Simulation summary

Crystal	Space group	System	experimental value	Method	Volume [Å³/atom]
rhombohedral Tl3SbS3	R3m, #160	-	-	GGA-PBE	30.1
monoclinic CuTaNbSe4	P2/m, #10	-	-	r2SCAN+rVV10	19.3
La3Cu3Bi4	I-43d	-	-	GGA-PBE	25.9
tetragonal Nb2CoB2H	P4/mbm, #127	non-spin-polarized	-	r²SCAN	9.5
orthorhombic LuCu5S4	Pmn2_1, #31	-	-	r²SCAN	17.3
NiFeN	P4/mmm	-	-	r²SCAN	9.7
orthorhombic Cs2AgVS4	Fddd, #70	-	volume 30.87 Å³/atom (diffraction)	r²SCAN	31.6
β-sodium metavanadate	-	-	volume 13.85 Å³/atom (diffraction)	r²SCAN	14.5
cubic V3Te	Pm-3n, #223	-	-	GGA-PBEsol	14.2
La2AsTe	P63/mmc	-	-	r²SCAN	32.2
tetragonal FeAuF6	I4/m, #87	-	-	r2SCAN+U	16.4
K8Te7	P-6m2	-	-	GGA-PBE	43.1